## BaSrMgAl (F-43m)
r²SCAN results
average volume per atom: 36 A^3/atom

## PdY (Pm-3m, #221)
r²SCAN results
average volume per atom: 21 A^3/atom

## CaF6V (C2/m, #12)
r2SCAN+U results
average volume per atom: 16 A^3/atom

## K3CeBi2S6 (C2/m)
r2SCAN+rVV10 results
average volume per atom: 27 A^3/atom

## FeAuF6 (R-3)
r2SCAN+U results
average volume per atom: 13 A^3/atom

## Cu3Sn4Sr2Zn (P-4m2, #115)
r²SCAN results
average volume per atom: 23 A^3/atom

## FeS2Tl (C2/m, #12)
r²SCAN results
average volume per atom: 25 A^3/atom
lab value: volume 23.69 Å³/atom (diffraction)

## Nd(HSeO3)(SeO3)·2H2O (P212121)
r2SCAN+rVV10 results
average volume per atom: 12 A^3/atom
lab value: NdH5Se2O8 (P21/c): volume 12.20 Å³/atom (293 K, diffraction)

## C8H30N4O24Sc2 (P-1, #2)
r2SCAN+rVV10 results
average volume per atom: 9 A^3/atom

## AgPd2Pt (R-3m, #166)
r²SCAN results
average volume per atom: 15 A^3/atom

## As3PS2Sc6 (C2/m, #12)
r²SCAN results
average volume per atom: 19 A^3/atom

## Cu15Rh2Y2 (R-3m, #166)
r²SCAN results
average volume per atom: 14 A^3/atom

## BrF5K (C2/c, #15)
r²SCAN results
average volume per atom: 16 A^3/atom

## AuGaZr (P63mc, #186)
r²SCAN results
average volume per atom: 19 A^3/atom

## Mg5SnZn4 (P4/mmm, #123)
r²SCAN results
average volume per atom: 19 A^3/atom

## BiNNp (P4/nmm, #129)
r²SCAN results
average volume per atom: 22 A^3/atom

## FLaPRh (P4/nmm, #129)
r²SCAN results
average volume per atom: 17 A^3/atom

## Ba2MgB2S6 (R-3m)
r²SCAN results
average volume per atom: 23 A^3/atom

## Al3Ca3P (P21/m, #11)
r²SCAN results
average volume per atom: 25 A^3/atom

## Cl2HRb (R-3m, #166)
r2SCAN+rVV10 results
average volume per atom: 34 A^3/atom

## RbCaHgBr5 (C2/c)
r2SCAN+rVV10 results
average volume per atom: 35 A^3/atom

## C6H6ClCuNO3 (P-1, #2)
r2SCAN+rVV10 results
average volume per atom: 10 A^3/atom

## Gd2I2Pb (P-3m1, #164)
r2SCAN+rVV10 results
average volume per atom: 36 A^3/atom

## Au2Pd6Ti (Fmmm, #69)
r²SCAN results
average volume per atom: 15 A^3/atom

## MnZn2 (I4/mmm, #139)
r²SCAN results
average volume per atom: 14 A^3/atom

## C10H10Cl6N2Pt (Ibam, #72)
r2SCAN+rVV10 results
average volume per atom: 12 A^3/atom

## MnNa4S8Sn3 (R-3m, #166)
r²SCAN results
average volume per atom: 21 A^3/atom

## Na2UPuN4 (P2/m)
r²SCAN results
average volume per atom: 15 A^3/atom

## Au2Ga2LaZn (P-3m1, #164)
r²SCAN results
average volume per atom: 20 A^3/atom

## CdCoGd4 (F-43m, #216)
r²SCAN results
average volume per atom: 26 A^3/atom

## CoNi2PtSc4 (R-3m, #166)
r²SCAN results
average volume per atom: 16 A^3/atom

## Rb3PuF6 (P21/c)
r2SCAN+U results
average volume per atom: 22 A^3/atom